Si-III | SCC-DFTB (tight binding) | atomic volume 19 Å³/atom [expt.: volume = 18.26 Å³/atom (diffraction)]